DFT results

r2SCAN predicts that the neutral V_Ni defect in B20 NiSi (cell size N_atoms = 32) has a density of states within about 0.4 eV of the Fermi energy of 0.345 states/eV per atom.

r2SCAN gives Li₂ZnSi₂O₆ (P2, monoclinic) an electron effective mass m* of 0.53 m_0.

r2SCAN+D4 predicts that InGaAl₂N₄(010) surface (Cm, monoclinic) (8.1 Å thick film) (remark: doubtful: it includes the strain energy of another functional's geometry) has a surface energy γ of 2.04 J m-2.

SCAN gives B1 BaSe(110) surface (9.3 Å thick film) a calculated Eg of 2.31 eV. Measurements on bulk BaSe (Fm-3m) find a band gap of 3.58 eV.

r2SCAN predicts that the Sr_Th defect (8-fold site) in Th₅Bi₃ (P6₃/mcm, hexagonal) (1 of 20 replaced) has a substitution energy of 0.15 eV.

r2SCAN+rVV10 gives RuPt (P6̄m2, hexagonal) a calculated Eg of 0.00 eV.

PBEsol predicts that the (100) surface of emplectite (CuBiS₂) (15.4 Å thick film) has a surface energy γ of 0.42 J m-2.

PBEsol gives BaCu₂PAs (I4mm, tetragonal) a density of states within about 0.2 eV of the Fermi energy of 0.469 states/eV per atom.

RPBE gives the (100) surface of Ge2Si (Pmn21) (7.8 Å film, hydrogen-capped) a valence band maximum below the vacuum level of 4.47 eV.

PBE+D3(BJ) gives Pt₃TeSe₅ (R3, rhombohedral) a volume per atom of 20.5 Å3/atom.

PBE predicts that ordered AgAl₀.₇₅In₀.₂₅ (P6̄m2, hexagonal) (remark: doubtful) has a mixing energy relative to AgAl and AgIn in the P6̄m2 structure of 28.47 meV per atom.

PBEsol predicts that the (100) surface of TiO2(B) (C2/m) (17.6 Å film) has an E_vac − E_CBM of 4.79 eV. In the lab, TiO2 (phase not stated) shows an electron affinity of 4.2 eV (approximate, solar cell photoanode).

PBE+D3(BJ) predicts that the neutral V_Bi defect (next to 6 Te) in Bi₂Te₂Se (R3m, rhombohedral) (cell size N_atoms = 35) has a mean radial displacement of the defect's first coordination shell (positive outward) of -0.095 Å and a maximum displacement of a host atom from its unrelaxed position of 0.156 Å.

PET-OMat-S (machine-learned potential) gives VNi₃Te₈ (C2/m, monoclinic) (remark: doubtful: it includes the strain energy of another functional's geometry) an E_f of -0.22 eV atom⁻¹.

PBEsol predicts that VSe(101̄0) surface (P6₃/mmc, hexagonal) (12.7 Å thick film) has an average nearest-neighbor distance of 2.499 Å, a slab thickness between the outermost nuclei of 11.53 Å and a smallest interatomic separation of 2.439 Å.

PBE predicts that CdMnTe₂ (Cmmm, orthorhombic) has a lattice parameter a of 8.460 Å, a lattice parameter b of 11.99 Å and a cell length c of 4.199 Å.

r2SCAN gives MgZnO2 (Pm) a lattice parameter a of 5.580 Å, a lattice parameter b of 3.227 Å, a cell length c of 7.882 Å, a density ρ of 4.271 g/cm³, an average nearest-neighbor distance of 1.967 Å and a β angle of the conventional unit cell of 90.07 °.

PBE+D3 gives N substituting for C (next to 3 Si and 1 Sn) in Sn2Si3C4Ge (P3m1) (1 in 16) (remark: doubtful: it includes the strain energy of another functional's geometry) a substitution energy of -0.04 eV.

LDA gives ordered Hf₀.₅Ti₀.₅Si(010) surface (Pmc2₁, orthorhombic) (5.1 Å thick film) a vacuum work function of 4.35 eV.

SCAN predicts that the neutral Hgᵢ defect in BaHg (Pm3̄m, cubic) (supercell of 32 atoms, under barium-rich conditions) (remark: doubtful: it includes the strain energy of another functional's geometry) has an E_form of 2.60 eV.

LDA gives a neutral H interstitial in NbMo3S8 (P-6m2) (36-atom cell) a density of states within about 0.4 eV of the Fermi energy of 0.299 states/eV per atom.

PBEsol gives beta-FeB(010) surface (Pnma, orthorhombic) (5.9 Å thick film) a magnetic moment of 0.63 μB/atom.

r2SCAN gives the As_Ge defect (site 3 of 3) in ordered Pd₂Ge₀.₅Si₀.₅ (P6̄, hexagonal) (1 of 6 replaced) a density of states within about 0.4 eV of the Fermi energy of 0.210 states/eV per atom.

PBEsol predicts that the (101) surface of HfWO4 (P4/mmm) (5.7 Å film) has a vacuum work function of 3.75 eV.